Crystal	Space group	Case	Theory	Theoretical band gap [eV]	lab value
SiC	P-6m2	+3.6% biaxial strain in the (0001) plane, other dimensions held	HSE06@PBE	2.0	unstrained SiC (phase not stated): band gap = 3.0 eV (indirect)
ordered Hf$_{0.5}$Zr$_{0.25}$Ti$_{0.25}$NBr	-	two-dimensional crystal, +0.75% biaxial strain in its plane	LDA	1.3	-
Mg$_3$SiGe$_2$N$_6$	P31m, no. 157	P31m order with 67% unlike pairs	PBE+D3(BJ)	0.5	-
SrSnO3	Cmmm	on the lattice of SrTiO3	GGA-PBE	2.6	unstrained SrSnO3 (Pnma): band gap = 3.9 eV (powder, 295 K, UV-Vis-NIR reflectance)
rhombohedral barium titanate	-	at 15 GPa	B3LYP	3.6	BaTiO3 (perovskite, P4mm) at ambient pressure: band gap = 3.22 eV
ordered BeI$_{1.25}$Br$_{0.75}$	P1, no. 1	at 0.5 GPa	HSE06@PBE	5.2	-
zirconium diphosphide	Pnma, no. 62	-	revPBE	0.0	-
w-boron nitride	-	+2% uniaxial strain along [0001], other dimensions held	GLLB-SC	7.7	unstrained BN (h-BN, P63/mmc): band gap = 6.1 eV